Calculated properties

Crystal, Symmetry, Case, Method, Remark, Result, measured
(10-10)-oriented ordered Mg0.5Zn0.5O surface, #166, 4.4 Å thick film, HSE06@PBE, -, ionization potential 5.65 eV, -
O4 Ta1 Y1, #22, -, PBE, -, volume 15.0 Å³ per atom, O4 Ta1 Y1 (P2/c): volume 12.22 Å³/atom (diffraction)
(11-20)-oriented Cu1 In2 Ir1 Sn2 surface, #166, 6.7 Å thick film, LDA, doubtful, density of states within about 0.2 eV of the Fermi level 0.464 states/eV per atom, -
Mo2 Re1 S3 Se3, #8, -, PBE+D3(BJ), -, volume 18.2 Å³ per atom, -
(10-10)-oriented wurtzite ZnTe surface, -, 3.7 Å thick film, PBEsol, -, electron affinity 3.18 eV, "ZnTe (cubic, F-43m): electron affinity 3.5 eV"
WS2, -, "Cl substituting for S in a sheet, 1 in 24", PBE, doubtful, substitution energy 1.68 eV, -
ordered W0.5Mo0.5STe, #156, "Mo_Te^0 (next to 3 Mo), 24-atom simulation cell, with respect to the elemental phases", PET-OMat-S (machine-learned potential), doubtful: it includes the strain energy of another functional's geometry, formation energy 3.72 eV, -
w-BAs, -, biaxially strained by -2% in the (0001) plane, mBJ, -, computed widest gap near the Fermi level 1.798 eV; computed gap between filled and empty levels 1.798 eV, unstrained BAs (F-43m): band gap 1.8 eV (approximate value)